## alpha-CaAlF5
DFT-r2SCAN results
volume: 13 Å³/atom
experimental value: volume 13.09 Å³/atom (diffraction)

## Ba2BiF2 [I4/mmm], (102) surface
DFT-r2SCAN results
surface energy: 0.4 J/m2

## zinc-blende ZnS [F-43m, No. 216]
DFT-r2SCAN results
density: 4.13 g/cm³
energy above competing phases: -599 meV/atom
cohesive energy: 3.19 eV/atom
experimental value: density 4.079 g/cm³ (sphalerite), cohesive energy 609 kJ/mol (zinc blende)

## orthorhombic Y2Mo3O12 [Pba2, No. 32], Ba at the Y position
the study of a defect in HSE06 (with r2SCAN's lattice and size correction) results
defect's donor level by HSE06, below the conduction-band bottom: 4.10 eV
defect's acceptor level by HSE06, above the valence-band top: 1.07 eV
defect's deepest level by HSE06, from the nearer band edge: 1.07 eV